Simulation summary

According to MACE-MPA-0 (machine-learned potential), RbLaO2 (P63/mmc) has a G_Hill of 32.78 GPa, a polycrystalline Young's modulus (Hill) of 83.61 GPa, an elastic stiffness coefficient c11 of 143.1 GPa, an elastic stiffness coefficient c12 of 51.92 GPa, an elastic stiffness coefficient c13 of 23.10 GPa and an elastic stiffness coefficient c33 of 95.32 GPa.
At the SevenNet-l3i5 (machine-learned potential) level, Ti2Cr (No. 63) (-1.5% (001) biaxial strain, out-of-plane dimension fixed) shows a frequency of the lowest Γ-point optical mode (negative values denote imaginary frequencies) of 117.7 cm^-1.
At the SCAN level, ordered Mg0.25Cd0.75Se0.25Te0.75 (No. 25) (remark: doubtful: it includes the strain energy of another functional's geometry) shows a formation energy from the elements of -0.7 eV per atom.
According to WC, D022 VPt3 (No. 139) (+1.5% [110] uniaxial strain, lateral dimensions fixed) has a N(E) within ~0.2 eV of EF of 0.952 states/eV per atom, an average electron speed at the Fermi level of 3.002 10⁵ m/s, a spin polarisation near the Fermi level of 30.93 % and a highest spin magnetic moment among all atomic sites of 0.609 Bohr magnetons. As measured, unstrained VPt3 (phase not stated) has an ordered moment of 1 μB (for V, 1.7 K, atomically ordered).
At the vdW-DF3-opt1 level, Cu2ScAlSe4 (No. 121) ((001)-plane biaxial strain: +1.5%) shows a ΔE vs. the undeformed cell of 1.903 meV atom⁻¹ and a mean in-plane normal stress in the tension-positive convention of 0.978 GPa.
At the DFT (PBEsol) level, ordered V2In0.5Ga0.5 (No. 12) shows a bulk elastic modulus of 158 GPa.
According to optB88-vdW, ZnPbSn2S2Se2 (P2/m) (remark: doubtful: the cell and its end members may not have kept one structure) has a ΔE_mix vs. P2/m PbSnSSe and P2/m ZnSnSSe of 48.61 meV atom⁻¹.
At the r2SCAN meta-GGA level, Pb4SSe2Te (Cmmm) shows a formation energy from the elements of -0.6 eV per atom.
According to r²SCAN+D3(BJ), KNa2H3 (No. 71) has a formation energy from the elements of -0.3 eV per atom.
At the r2SCAN meta-GGA level, KRhS2 (No. 164) shows a formation energy from the elements of -1.0 eV per atom.
At the HSE06 hybrid DFT level, LaPt3Cu2 (No. 191) (in the LaNi3Cu2 lattice) shows a computed band gap Eg of 0.0 eV.
According to r2SCAN meta-GGA, LaYO4 (No. 1) ((010)-plane biaxial strain: +1.5%) has a frequency of the lowest Γ-point optical mode (negative values denote imaginary frequencies) of 116.8 cm^-1, a one-third of the trace of the high-frequency dielectric tensor of 3.964 and a directionally averaged long-wavelength refractive index of 1.991.
At the DFT (PBEsol) level, tetragonal Fe2B (under 8 GPa pressure) shows a N(E) within ~0.2 eV of EF of 0.877 states/eV per atom, a spin polarisation near the Fermi level of -0.91 % and a highest spin magnetic moment among all atomic sites of 1.546 Bohr magnetons. In experiments on Fe2B (tetragonal CuAl2-type, I4/mcm) at ambient pressure, the ordered moment is 1.9 μB (for Fe).
At the SevenNet-0+D3(BJ) (machine-learned potential) level, RuNO2F6 (No. 65) (under 3 GPa pressure) shows a volume per atom of 13 Å³ per atom.
According to r2SCAN meta-GGA, Ca2FeH6 (No. 225) has a formation energy from the elements of -0.6 eV per atom.
According to DFT (PBEsol), orthorhombic YAlO3 (under 3 GPa pressure) has a static k value of 16. When YAlO3 (Pnma) at ambient pressure is measured, the static permittivity is 16 (300 K, at 10 GHz).
At the r²SCAN+SOC level, LaCu2Ga3 (No. 191) ((10-10)-plane biaxial strain: -1.6%) shows a volume per atom of 17 Å³ per atom.
According to MACE-MPA-0 (machine-learned potential), MgHfN2 (R-3m) has a volume per atom of 11 Å³ per atom.
According to rev-vdW-DF2, CsKZrF6 (No. 149) has a formation energy from the elements of -3.5 eV per atom.
According to DFT (PBEsol), KAgF2 (P63/mmc) has a one-third of the trace of the high-frequency dielectric tensor of 2.771, a directionally averaged long-wavelength refractive index of 1.665 and a ne − no of -0.039.
At the DFT (PBEsol) level, WMoSn (No. 139) shows a volume per atom of 18 Å³ per atom.
According to rev-vdW-DF2, Hg4Sn3PbS4 (P3m1) (remark: doubtful: the gap is so narrow that the bands may be inverted) has a CBM effective mass of 0.22 m0.
According to PET-MAD-S 1.6 (machine-learned potential), Ba2In (No. 140) has an elastic stiffness coefficient c44 of 9.53 GPa, a ν_VRH of 0.256, an aggregate compressional wave velocity VP of 2.469 km s⁻¹, a transverse sound velocity vt of the polycrystalline aggregate of 1.413 km s⁻¹ and an elastic Debye temperature θD of 128.7 K.
According to SCAN, NbMo4 (R-3m) has a computed band gap Eg of 0.0 eV.